{"compound": "MgAg2SnS4", "space_group": "P-42m", "system": "-3% biaxial strain in the (001) plane, other dimensions held", "method": "HSE06", "softest optical mode frequency at q = 0 (negative if unstable) [cm-1]": 23.34}
{"compound": "monoclinic CdHgSeTe", "space_group": "Pm, monoclinic", "system": "+1.6% uniaxial strain along [001], other dimensions held", "method": "Stillinger-Weber (force field)", "softest optical mode frequency at q = 0 (negative if unstable) [cm-1]": 46.70}
{"compound": "wurtzite magnesium selenide", "space_group": "P63mc, hexagonal", "system": "-3% biaxial strain in the (10-10) plane", "method": "HSE06", "softest optical mode frequency at q = 0 (negative if unstable) [cm-1]": 56.43}
{"compound": "tetragonal BeTe (beryllium telluride)", "space_group": "P42/mnm, tetragonal", "system": "+2% uniaxial strain along [110]", "method": "r²SCAN+D4", "softest optical mode frequency at q = 0 (negative if unstable) [cm-1]": 24.54, "direction-averaged optical dielectric constant": 6.545, "isotropically averaged refractive index n(λ → ∞)": 2.558, "observed": "unstrained BeTe (F-43m): electronic permittivity 6.9, refractive index 2.65 (at 589 nm)"}
{"compound": "trigonal selenium", "space_group": "P3121, trigonal", "method": "vdW-DF2", "remark": "doubtful: it relaxed to a cell whose proportions differ from the given one's by over 8%", "softest optical mode frequency at q = 0 (negative if unstable) [cm-1]": 92.49}
{"compound": "orthorhombic B4TiW3", "space_group": "Pmm2, orthorhombic", "method": "PBEsol", "softest optical mode frequency at q = 0 (negative if unstable) [cm-1]": 127.3, "electron-phonon coupling constant λ": 0.472, "electronic mean free path ℓ at 300 K [nm]": 7.250}
{"compound": "rhombohedral As2In7P2Sb3", "space_group": "R3m, rhombohedral", "system": "+2.4% uniaxial strain along [0001]", "method": "PET-OMat-S (machine-learned potential)", "softest optical mode frequency at q = 0 (negative if unstable) [cm-1]": 22.34}
{"compound": "zincblende cadmium selenide", "system": "+3% uniaxial strain along [110]", "method": "PBEsol", "softest optical mode frequency at q = 0 (negative if unstable) [cm-1]": 161.2}
{"compound": "B4PAs2Sb", "space_group": "Pmm2", "method": "GFN1-xTB (tight binding)", "softest optical mode frequency at q = 0 (negative if unstable) [cm-1]": 97.67}
{"compound": "tetragonal BiO4Y", "space_group": "I41/amd, tetragonal", "method": "MACE-MPA-0 (machine-learned potential)", "softest optical mode frequency at q = 0 (negative if unstable) [cm-1]": 10.28}
{"compound": "orthorhombic AlHI", "space_group": "Immm, orthorhombic", "system": "on the lattice of InHI", "method": "r2SCAN", "remark": "doubtful: it relaxed to a cell whose proportions differ from the given one's by over 8%", "softest optical mode frequency at q = 0 (negative if unstable) [cm-1]": -32.86, "direction-averaged optical dielectric constant": 5.234, "isotropically averaged refractive index n(λ → ∞)": 2.288}
{"compound": "hexagonal BiPSc2", "space_group": "P63/mmc, hexagonal", "system": "+1% biaxial strain in the (11-20) plane", "method": "PET-OMAD-S (machine-learned potential)", "softest optical mode frequency at q = 0 (negative if unstable) [cm-1]": 50.67}
{"compound": "isokite (CaFMgO4P)", "system": "+3.38% shear strain between [100] and [010]", "method": "PBEsol", "softest optical mode frequency at q = 0 (negative if unstable) [cm-1]": 72.53, "direction-averaged optical dielectric constant": 2.786, "isotropically averaged refractive index n(λ → ∞)": 1.669, "observed": "unstrained CaFMgO4P (isokite, C2/c): refractive index 1.594 (at 589 nm, monoclinic)"}
{"compound": "Pb4CGe3", "space_group": "Amm2", "method": "PBEsol", "softest optical mode frequency at q = 0 (negative if unstable) [cm-1]": 21.41}
{"compound": "orthorhombic InScZr4", "space_group": "Cmmm, orthorhombic", "method": "HSE06", "softest optical mode frequency at q = 0 (negative if unstable) [cm-1]": 95.23}
{"compound": "rhombohedral La2O6PbSn", "space_group": "R3, rhombohedral", "method": "HSEsol+SOC", "softest optical mode frequency at q = 0 (negative if unstable) [cm-1]": 86.75}